Simulation summary

Calculations on Au7Ag5 (010) (#12) (8.6 Å slab) with hybrid DFT (HSE06) (remark: doubtful) yield an electronic DOS in a window of about ±0.2 eV centered on the Fermi energy of 0.287 states/eV per atom.
With DFT (PBEsol), we obtain for a neutral Nb vacancy (VNb) (site 1 of 5) in TaNb14Sn (#123) (calculated in a cell of 32 atoms) an electronic DOS in a window of about ±0.4 eV centered on the Fermi energy of 1.134 states/eV per atom.
With WC, we obtain for RhGeO4 (#65) a calculated band gap of 0.0 eV.
With hybrid DFT (HSE06), we obtain for RhCo (110) (#141) (5.1 Å slab) an electronic DOS in a window of about ±0.2 eV centered on the Fermi energy of 0.282 states/eV per atom and a largest on-site spin moment of 2.408 μB.
Calculations on the (101) surface of NaTlO2 (I41/amd) (4.3 Å film) with DFT (PBEsol) yield an E_vac − E_VBM of 4.8 eV.
Calculations on YHfCoAs2 (11-20) (#186) (8.0 Å slab) with HISS+SOC yield an E_vac − E_CBM of 3.6 eV.
Calculations on Ti6Sn2O (#164) with DFT (r2SCAN) yield an electronic DOS in a window of about ±0.2 eV centered on the Fermi energy of 0.847 states/eV per atom.
Calculations on a Ga-for-B substitution (GaB) in HfB12 (#225) (2.08% Ga substitution) with hybrid DFT (HSE06) yield an electronic DOS in a window of about ±0.4 eV centered on the Fermi energy of 0.100 states/eV per atom.
With vdW-DF2, we obtain for ordered Mg0.75Zn0.25CN2 (#166) (remark: doubtful) a hole effective mass mh* harmonically averaged over directions of 1.020 m₀.
Calculations on a Ti-for-vanadium substitution (Ti_V) (13-fold site) in a sheet of V3S2 (6.67% Ti substitution) with MS-PBEl yield an electronic DOS in a window of about ±0.4 eV centered on the Fermi energy of 0.681 states/eV per atom.
Calculations on a Sn-for-Zr substitution (SnZr) (8-fold site) in Zr3GeO8 (#121) (on 1 of 6 sublattice sites) with hybrid DFT (HSE06) yield a calculated widest DOS gap near the Fermi level EF of 4.842 eV and a calculated energy gap between occupied and unoccupied states of 4.842 eV.
Calculations on a N-for-O substitution (NO) (2-fold site) in BaO8Cl2 (#70) (on 1 of 32 sublattice sites) with DFT (r2SCAN) yield a substitutional energy of 4.6 eV.
With DFT (LDA), we obtain for the (100) surface of In2GaPSb2 (I-4m2) (6.6 Å film) (remark: doubtful: it includes the strain energy of another functional's geometry) a surface formation energy of 0.7 J m-2.
Calculations on VAl12 (#204) with HSE12s+SOC yield an electronic DOS in a window of about ±0.4 eV centered on the Fermi energy of 0.406 states/eV per atom.
With hybrid DFT (HSE06), we obtain for a Ta-for-Ti substitution (TaTi) in TiMnPtAl (#216) (on 1 of 8 sublattice sites) (remark: doubtful: it includes the strain energy of another functional's geometry) a substitutional energy of 1.6 eV.
With hybrid DFT (HSE06), we obtain for Au substituting for Co in L12 TaCo3 (Pm-3m) (1 in 24) an electronic DOS in a window of about ±0.4 eV centered on the Fermi energy of 0.436 states/eV per atom.
With hybrid DFT (HSE06), we obtain for TaPtGe (Pnma) a calculated band gap of 0.0 eV.
With optB88-vdW, we obtain for a Cd-for-Au substitution (CdAu) in Au2ZnGa2 (#194) (on 1 of 12 sublattice sites) (remark: doubtful: it includes the strain energy of another functional's geometry) a substitutional energy of 0.8 eV.
With DFT (r2SCAN), we obtain for a (010)-oriented film of Hf2CuGe (thickness t ≈ 8 Å (ordered-cell indices), Au substitution at the outermost Cu sites) an electronic DOS in a window of about ±0.2 eV centered on the Fermi energy of 0.732 states/eV per atom.
With hybrid DFT (HSE06), we obtain for a Zr-for-Sc substitution (ZrSc) in Sc3RhPt3 (#148) (3.33% Zr substitution) an electronic DOS in a window of about ±0.4 eV centered on the Fermi energy of 0.388 states/eV per atom.
Calculations on the (10-10) surface of NbAu2 (P6/mmm) (8.0 Å film) with DFT (r2SCAN) yield a surface formation energy of 2.0 J m-2.
Calculations on the (110) surface of Ti2NbRh3 (P4/mmm) (8.2 Å film) with DFT (r2SCAN) yield an electron work function of 4.3 eV.
With DFT (PBEsol), we obtain for an In-for-Sn substitution (InSn) in U2Ir2Sn (#127) (25% In substitution) an electronic DOS in a window of about ±0.4 eV centered on the Fermi energy of 2.112 states/eV per atom, a near-EF spin polarization of 42.71 % and a largest on-site spin moment of 0.820 μB.
With hybrid DFT (HSE06), we obtain for CuHfP2 (100) (#129) (10.6 Å slab) an electron work function of 4.7 eV.
With r2SCAN+rVV10, we obtain for a Nb-for-Al substitution (NbAl) in Heusler TiCo2Al (#225) (12.5% Nb substitution) an electronic DOS in a window of about ±0.4 eV centered on the Fermi energy of 0.337 states/eV per atom, a near-EF spin polarization of 88.56 %, a net spin magnetic moment per cell of 10 μB and a largest on-site spin moment of 0.980 μB.
Calculations on quartz-type GeO2 with SevenNet-0 (machine-learned potential) yield a volume per atom of 14 Å³ per atom. Experiment gives it a volume of 13.54 Å³/atom (298 K, diffraction).
With DFT (PBEsol), we obtain for the (11-20) surface of IrRh2CoAl4 (R-3m) (8.3 Å film) an electron work function of 5.1 eV.
Calculations on a neutral Te vacancy (VTe) (7-fold site) in K6MnTe4 (#186) (calculated in a cell of 44 atoms) with DFT (r2SCAN) yield a greatest distance moved by any host atom of 0.305 angstrom.
Calculations on a Mn-for-Si substitution (MnSi) (site 3 of 3) in β′-Mg9Si5 (on 1 of 10 sublattice sites) with r2SCAN+rVV10 yield an electronic DOS in a window of about ±0.4 eV centered on the Fermi energy of 0.251 states/eV per atom, a near-EF spin polarization of -28.69 %, a net spin magnetic moment per cell of 4.487 μB and a largest on-site spin moment of 4.321 μB.
With DFT (r2SCAN), we obtain for LaPdSb2 (100) (#129) (6.7 Å slab) (remark: doubtful: it includes the strain energy of another functional's geometry) a surface formation energy of 0.9 J m-2.
With DFT (r2SCAN), we obtain for NiAl5 (I4/mcm) an electronic DOS in a window of about ±0.4 eV centered on the Fermi energy of 0.267 states/eV per atom.
With hybrid DFT (HSE06), we obtain for ThSe (110) (#221) (20.4 Å slab) (remark: doubtful: it includes the strain energy of another functional's geometry) a surface formation energy of 1.2 J m-2.